{"formula": "GaAlO3", "sg": "R-3", "case": "Zn substituting for Ga, 1 in 8", "xc": "MACE-MPA-0 (machine-learned potential)", "energy of substitution [eV]": 2.28}
{"formula": "CuAg₂Co₉", "sg": "Pm, No. 6", "xc": "PBEsol", "density of states within about 0.4 eV of the Fermi energy [states/eV per atom]": 0.964, "near-E_F spin polarization [%]": -60.99, "largest on-site spin moment [μ_B]": 1.680}
{"formula": "Ti₄O₅", "sg": "I4/m, No. 87", "xc": "CHGNet 0.3.0 (machine-learned potential)", "volume per atom [Å³ per atom]": 10.3}
{"formula": "Ca2Sn", "sg": "Pnma", "case": "(001) surface, 9.6 Å film", "xc": "PET-OMAD-S (machine-learned potential)", "γ_surf [J/m²]": 0.95}
{"formula": "Ir₂B₃", "sg": "C2/m, No. 12", "case": "(1 0 0) slab, 10.5 Å thick film", "xc": "PET-MAD-S 1.6 (machine-learned potential)", "γ_surf [J/m²]": 1.39}
{"formula": "Hf3ZrO8", "sg": "I-42m", "case": "Ti substituting for Hf (site 1 of 2), 1 in 6", "xc": "PBEsol", "unit-cell parameter a [Å]": 5.022, "c-axis length [Å]": 10.32, "average distance from the dopant site to its 4 nearest neighbors [Å]": 1.879, "relative variation of the volume per atom [%]": -0.259}
{"formula": "AlAg₂Mg", "sg": "Fm3̄m, No. 225", "case": "(1 1 0) slab, 9.2 Å thick film", "xc": "PBE+D3(BJ)", "remark": "doubtful: it includes the strain energy of another functional's geometry", "γ_surf [J/m²]": 1.29}
{"formula": "Sn₂SiGe₃", "sg": "Cmc2₁, No. 36", "xc": "PET-MAD-S 1.6 (machine-learned potential)", "longitudinal wave velocity of the polycrystalline aggregate [km/s]": 4.572, "transverse elastic wave velocity in the polycrystal [km/s]": 2.688, "θ_D from elastic constants [K]": 299.1}
{"formula": "CoTi₅", "sg": "R3̄m, No. 166", "xc": "PET-OMat-S (machine-learned potential)", "K_0 [GPa]": 120}
{"formula": "AlLaH₆", "sg": "R3̄m, No. 166", "xc": "HSE06@PBE", "calculated band-gap energy [eV]": 3.45}
{"formula": "NiCoGeSi", "sg": "Pmc2₁, No. 26", "case": "(0 1 0) slab, 17.5 Å thick film", "xc": "PBEsol", "work function φ [eV]": 4.38}
{"formula": "SnCuCo", "sg": "P6₃/mmc, No. 194", "case": "(112̄0) slab, 6.4 Å thick film", "xc": "PBE", "density of states within about 0.2 eV of the Fermi energy [states/eV per atom]": 1.123}
{"formula": "aluminum tantalate (AlTaO₄)", "sg": "C2/m, No. 12", "case": "(1 0 0) slab, 11.6 Å thick film", "xc": "LDA", "electron affinity χ [eV]": 4.31}
{"formula": "zinc blende ZnS", "case": "(1 1 0) slab, 5.7 Å thick film", "xc": "Stillinger-Weber (force field)", "γ_surf [J/m²]": 1.19}
{"formula": "rock-salt CaSe", "sg": "Fm-3m", "case": "(110) surface, 8.4 Å film", "xc": "revTPSS", "γ_surf [J/m²]": 0.82}
{"formula": "AlRu₃YSi", "sg": "P6̄m2, No. 187", "case": "Y-site Lu (Lu(Y)), 1 out of 6", "xc": "PBE", "remark": "doubtful: it includes the strain energy of another functional's geometry", "energy of substitution [eV]": 0.15}
{"formula": "ZnZrHf", "sg": "I4mm, No. 107", "xc": "MACE-MPA-0 (machine-learned potential)", "remark": "without LO-TO splitting", "highest optical phonon frequency at Γ [cm⁻¹]": 170}
{"formula": "high-temperature clinoenstatite (MgSiO3)", "sg": "C2/c", "case": "(001) surface, 4.9 Å film", "xc": "LDA", "ionization energy [eV]": 6.09}
{"formula": "orthorhombic zinc germanium nitride", "sg": "Pna2₁, No. 33", "case": "(1 0 0) slab, 8.2 Å thick film", "xc": "PBEsol", "ionization energy [eV]": 5.58}
{"formula": "Fe₃VTi₂", "sg": "P3̄m1, No. 164", "xc": "LDA", "remark": "doubtful: it includes the strain energy of another functional's geometry", "formation enthalpy [eV per atom]": -0.40}
{"formula": "wurtzite cadmium sulfide", "sg": "P6₃mc, No. 186", "case": "(101̄0) slab, 7.2 Å thick film", "lab value": "CdS (P63mc): electron affinity = 4.66 eV (photoemission ionisation energy minus band gap)", "xc": "PBE0@PBE", "electron affinity χ [eV]": 3.69}
{"formula": "In2GaNSb2", "sg": "I-4m2", "case": "(100) surface, 8.2 Å film", "xc": "PBE+D3", "remark": "doubtful: it includes the strain energy of another functional's geometry", "γ_surf [J/m²]": 0.47}
{"formula": "2H-tantalum disulfide", "sg": "P6₃/mmc, No. 194", "case": "ultrathin sheet, 1 layer thick", "lab value": "TaS2 (P63/mmc): work function = 5.6 eV", "xc": "PW91", "work function φ [eV]": 5.93}
{"formula": "Ba₂SbVO₆", "sg": "Fm3̄m, No. 225", "xc": "PBE+U", "remark": "doubtful", "density of states within about 0.4 eV of the Fermi energy [states/eV per atom]": 0.329, "near-E_F spin polarization [%]": 100}
{"formula": "NiAs-type chromium antimonide", "sg": "P6₃/mmc, No. 194", "case": "(101̄0) slab, 3.5 Å thick film", "xc": "PBEsol", "net magnetization [μB per atom]": 1.62}
{"formula": "Mg2ZnO3", "sg": "Immm", "case": "neutral O vacancy (site 2 of 2), 30-atom cell, from the pure elements", "xc": "SevenNet-l3i5 (machine-learned potential)", "energy of formation [eV]": 5.64}
{"formula": "AlInCuMn", "sg": "P4mm, No. 99", "xc": "SevenNet-0 (machine-learned potential)", "arithmetic mean of the Voigt and Reuss shear moduli [GPa]": 17.75, "VRH-averaged elastic modulus E [GPa]": 49.88, "elastic constant C11 [GPa]": 115.8, "elastic constant C12 [GPa]": 72.46, "elastic constant C13 [GPa]": 76.90, "elastic constant C33 [GPa]": 102.4}
{"formula": "ordered CdS₀.₅Se₀.₅", "sg": "R3̄m, No. 166", "case": "(112̄0) slab, 4.0 Å thick film", "xc": "PBEsol", "ionization energy [eV]": 5.40}
{"formula": "TiSiGe", "sg": "F222, No. 22", "case": "(1 1 0) slab, 4.2 Å thick film", "xc": "PBEsol", "γ_surf [J/m²]": 1.94}
{"formula": "cesium tin(IV) iodide (Cs₂SnI₆)", "sg": "Fm3̄m, No. 225", "case": "(1 1 1) slab, 20.9 Å thick film", "xc": "HSE06@PBE", "electron affinity χ [eV]": 5.22}
{"formula": "ZrCdN₂", "sg": "R3̄m, No. 166", "case": "N-site C (C(N)), 1 out of 14", "xc": "MACE-MPA-0+D3(BJ) (machine-learned potential)", "energy of substitution [eV]": 2.43}
{"formula": "ordered Si₀.₅Ge₀.₂₅Sn₀.₂₅", "sg": "P3m1, No. 156", "case": "(112̄0) slab, 8.2 Å layer with hydrogen surface passivation", "xc": "HSEsol", "ionization energy [eV]": 5.13}